| Formula | Space group | Theory | Result | measured |
|---|---|---|---|---|
| ZnCN₂ | #131 | HSE06, of the electrons alone, at long wavelengths | birefringence Δn 0.595; real part of the refractive index 1.826 | - |
| Li₂AlCl₅ (lithium aluminum chloride) | #2 | r2SCAN, of the electrons alone, at long wavelengths | birefringence Δn 0.003; real part of the refractive index 1.642 | - |
| Lu₂ZnSe₄ (lutetium zinc selenide) | #227 | r2SCAN, of the electrons alone, at long wavelengths | birefringence Δn 0.000; real part of the refractive index 2.631 | - |
| ordered PbTe₀.₅Se₀.₅ | #166 | r2SCAN, of the electrons alone, at long wavelengths | birefringence Δn 0.045; real part of the refractive index 4.512 | - |
| Sc₂(CN₂)₃ | #12 | r2SCAN, of the electrons alone | birefringence Δn 0.790; real part of the refractive index 2.079 | - |
| SnClF | #62 | r2SCAN, of the electrons alone, at long wavelengths | birefringence Δn 0.060; real part of the refractive index 1.977 | - |
| CuAuI₂ (copper gold iodide) | #66 | r2SCAN, of the electrons alone, at long wavelengths | birefringence Δn 0.674; real part of the refractive index 2.293 | - |
| Rb₂Bi₂Cl₅F₃ | #38 | r2SCAN, of the electrons alone, at long wavelengths | birefringence Δn 0.272; real part of the refractive index 1.847 | - |
| 3R-ZrCl2 | R3m | r2SCAN, of the electrons alone, at long wavelengths | birefringence Δn 1.448; real part of the refractive index 2.974 | - |
| Rb₂TeI₂Br₄ | #87 | r2SCAN, of the electrons alone, at long wavelengths | birefringence Δn 0.192; real part of the refractive index 2.071 | - |
| KBe₄As₃ (potassium beryllium arsenide) | #123 | r2SCAN, of the electrons alone, at long wavelengths | birefringence Δn 0.454 | - |
| Li2CdBr4 | Pmn21 | r2SCAN, of the electrons alone, at long wavelengths | birefringence Δn 0.012; real part of the refractive index 1.744 | - |
| pyrite-type CdSe₂ | #205 | r2SCAN, of the electrons alone, at long wavelengths | birefringence Δn 0.000; real part of the refractive index 2.984 | - |
| Fr₂SiF₆ | #225 | HSE06, of the electrons alone, at long wavelengths | birefringence Δn 0.000; real part of the refractive index 1.400 | - |
| ZnGeClF₃ | #31 | r2SCAN, of the electrons alone, at long wavelengths | birefringence Δn 0.108; real part of the refractive index 1.621 | - |
| NaLiPdSe₂ (sodium lithium palladium selenide) | #36 | r2SCAN, of the electrons alone | birefringence Δn 1.304 | - |
| AlB₂P₃O₁₂ | #9 | r2SCAN, of the electrons alone, at long wavelengths | birefringence Δn 0.003; real part of the refractive index 1.454 | - |
| LiAuF₄ (lithium gold fluoride) | #140 | r2SCAN, of the electrons alone, at long wavelengths | birefringence Δn 0.083; real part of the refractive index 1.665 | - |
| wurtzstannite Cu₂CdGeS₄ | - | r2SCAN, of the electrons alone, at long wavelengths | birefringence Δn 0.127; real part of the refractive index 2.795 | - |
| Ba₂(IO₃)(OH)₃ | #157 | r2SCAN, of the electrons alone, at long wavelengths | birefringence Δn 0.047; real part of the refractive index 1.832 | - |
| ScPS₄ | #2 | r2SCAN, of the electrons alone, at long wavelengths | birefringence Δn 0.455; real part of the refractive index 2.345 | - |
| Y₂AsO₄(N₃) | #2 | r2SCAN, of the electrons alone, at long wavelengths | birefringence Δn 0.252; real part of the refractive index 1.919 | - |
| LaScS₃ (lanthanum scandium sulfide) | #62 | r2SCAN, of the electrons alone, at long wavelengths | birefringence Δn 0.066; real part of the refractive index 2.688 | - |
| TlPbSCl | #2 | r2SCAN, of the electrons alone | birefringence Δn 0.242; real part of the refractive index 2.698 | - |
| KNaLuF5 | C2221 | r2SCAN, of the electrons alone, at long wavelengths | birefringence Δn 0.022; real part of the refractive index 1.438 | - |
| alpha-SnS | #62 | r2SCAN, of the electrons alone, at long wavelengths | birefringence Δn 0.107; real part of the refractive index 3.570 | SnS (Pnma): refractive index 3.6 (single crystal, doped, infrared reflectivity) |
| Rb₂AuBi intermetallic | #63 | r2SCAN, of the electrons alone, at long wavelengths | birefringence Δn 0.746; real part of the refractive index 2.717 | - |
| YSeBr | #59 | r2SCAN, of the electrons alone | birefringence Δn 0.357; real part of the refractive index 2.156 | - |
| TlGaF₄ (thallium gallium fluoride) | #15 | HSE06, of the electrons alone, at long wavelengths | birefringence Δn 0.061; real part of the refractive index 1.638 | - |
| K₃Cu₃P₂ (potassium copper phosphide) | #166 | r2SCAN, of the electrons alone, at long wavelengths | birefringence Δn 0.525; real part of the refractive index 2.634 | - |
| MgSc₂Se₄ spinel | - | r2SCAN, of the electrons alone, at long wavelengths | birefringence Δn 0.000; real part of the refractive index 2.577 | - |
| Li₂Si₆O₁₃ | #9 | r2SCAN, of the electrons alone, at long wavelengths | birefringence Δn 0.019; real part of the refractive index 1.488 | - |